Computed values

Task: estimate the PET-OMat-S+D3(BJ) (machine-learned potential) result for Bi2Te3 in P21/m.
Answer: average volume per atom 34.7 Å^3/atom
In the lab, Bi2Te3 (R-3m) shows a volume of 33.87 Å³/atom (diffraction).

Task: estimate the HSE06 result for BeCd3TeS3 in Amm2.
Answer: volumetric mass density 4.817 g/cm^3, mean nearest-neighbor separation 2.367 Å, lattice constant a 4.133 Å, lattice parameter b 8.121 Å and average of the 4 shortest interatomic distances from the Cd site 2.592 Å

Task: estimate the DD-r2SCANH result for IBr3 in P-1 (at 1 GPa).
Answer: computed lowest direct band-gap energy E_dir 2.293 eV

Q: What does PBEsol give for Ni2CuSe6 in C2/m (+1% uniaxial strain along [010]) (remark: doubtful: the k-mesh, or the interpolation on it, may be too coarse)?
A: The average volume per atom is 17.4 Å^3/atom.

Task: estimate the PBEsol result for Y8C2BiSb3 in Amm2.
Answer: average volume per atom 25.1 Å^3/atom

Q: What does HSE06 give for SrGeV2O8 in P-3?
A: The computed lowest direct band-gap energy E_dir is 4.851 eV.

Task: estimate the r²SCAN result for Sr2AgSb in Fm-3m, cubic (remark: doubtful: the gap is so narrow that the bands may be inverted).
Answer: reciprocal of the direction-averaged inverse hole effective mass 0.082 m_0

Q: What does rev-vdW-DF2 give for MoOBr2 in C2/m, monoclinic (+2.4% biaxial strain in the (100) plane)?
A: The average volume per atom is 22.1 Å^3/atom.